Calculated properties

Within mBJ, ScGaAl2N4 in P2/m is found to have a theoretical E_g of 2.80 eV.

Within HSE06, BaMgPF in P4/nmm is found to have a theoretical E_g of 2.49 eV.

Within HSE06, KAuSe2O8 in P-1 is found to have a theoretical E_g of 3.81 eV.

Within PBEsol, HgPbS2 in P-4m2 (at 2 GPa) is found to have a theoretical E_g of 0.39 eV.

Mg2CoCu3 in R-3m was studied in HSE06, where its theoretical E_g equals 0.00 eV.

Within r2SCAN+SOC, Ta4TiVN6 in P-6 is found to have a theoretical E_g of 0.00 eV.

SnZnSeTe in P63mc was studied in vdW-DF, where its theoretical E_g equals 0.49 eV.

layered perovskite Sr2VO4 (+3% biaxial strain in the (001) plane) was studied in r2SCAN+SOC, where its theoretical E_g equals 0.00 eV. Experimentally, Sr2VO4 (I4/mmm) has a band gap of 0.2 eV (film, optical conductivity).

Within PBEsol, OsSi4As4 in P1 (on the lattice of OsSi4P4) is found to have a theoretical E_g of 1.23 eV.

AuPbCl3 in Pm was studied in HISS, where its theoretical E_g equals 4.54 eV.

Within HSE06, wurtzite aluminum antimonide in P6_3mc (+1.5% biaxial strain in the (0001) plane, other dimensions held) is found to have a theoretical E_g of 1.41 eV. In experiments on unstrained AlSb (F-43m), the band gap is 1.58 eV (indirect).

Ga4PN2Sb in Pm was studied in HISS, where its theoretical E_g equals 0.00 eV.

Within PBEsol, ScNb5 in Cmmm is found to have a theoretical E_g of 0.00 eV.

In3Al2P2As3 in R3m (on the lattice of In3Ga2P2As3) was studied in HSE06, where its theoretical E_g equals 1.37 eV.

Within r2SCAN, HfNbCu2Si4 in P4mm is found to have a theoretical E_g of 0.00 eV.

ordered In0.5Al0.5S in Cc was studied in HSE06, where its theoretical E_g equals 1.45 eV.